First-principles data

formula; space group; case; theory; remark; result; experimental value
In2PTe; P4/mmm; -; DFT (PBEsol); -; volume 24.7 Å³ per atom; -
RuO2; P42/mnm; +1% uniaxial strain along [100]; optB86b-vdW; -; density of states within about 0.2 eV of the Fermi level 0.592 states/eV per atom; -
BaSrO8; C2; -; vdW-DF2; -; volume 14.3 Å³ per atom; -
Al3InPAsSb2; Cm; -; DFT (PBEsol); -; "shear modulus (Hill average) 30.21 GPa; Young's modulus (Hill average) 77.34 GPa; highest zone-centre vibration of the computed cell 353.2 cm⁻¹; energy of mixing from In4PAsSb2 and Al4PAsSb2 in the Cm structure 25.25 meV/atom; Poisson's ratio (Hill average) 0.280; Vickers hardness (empirical estimate) 4.561 GPa"; -
Rb3K3OS2; Fmm2; -; DFT (PBEsol); without LO-TO splitting; highest zone-center phonon 360 cm⁻¹; -
FeBe3; P4/mmm; +1.6% uniaxial strain along [110]; PBEsol+DMFT; not the ground state; "largest lasting moment of a d shell in the paramagnet 0.811 μB; largest instantaneous moment of a d shell 1.685 μB; mass enhancement of the quasiparticles 2.430"; -
Sr3SiO; Imma; -; DFT (r2SCAN); -; electron effective mass 0.14 electron masses; -
IrCu4Al3; P3m1; -; DFT (r2SCAN); -; phonon-limited resistivity at 300 K 14.5 μΩ cm; -
MgLaCu2; Fm-3m; -; SevenNet-l3i5 (machine-learned potential); -; formation energy -0.17 eV per atom; -
ZrRuAu2; P4/mmm; -; PET-OMat-S (machine-learned potential); -; formation energy -0.40 eV per atom; -
Ga4AlN2Sb3; R3m; -; AM05; -; calculated band gap 0.00 eV; -
Rb2TeBr6; I4/m; -; DFT (r2SCAN); -; lowest optical phonon at the zone centre (negative if imaginary) 18.50 cm⁻¹; -
In2Al2GaSb4As; Imm2; -; DFT (PBEsol); -; formation energy -0.11 eV per atom; -
Sr4AgAu3P2Sb2; Imm2; -; DFT (r2SCAN); -; mean distance from Au to its 3 nearest neighbours 2.637 Å; -
K4AuBr2Cl; P2/m; -; DFT (r2SCAN); -; electron effective mass 0.67 electron masses; -
Ba2As; Fm-3m; -; HISS+SOC; -; volume 40.0 Å³ per atom; Ba2As (I4/mmm): volume = 38.07 Å³/atom (diffraction)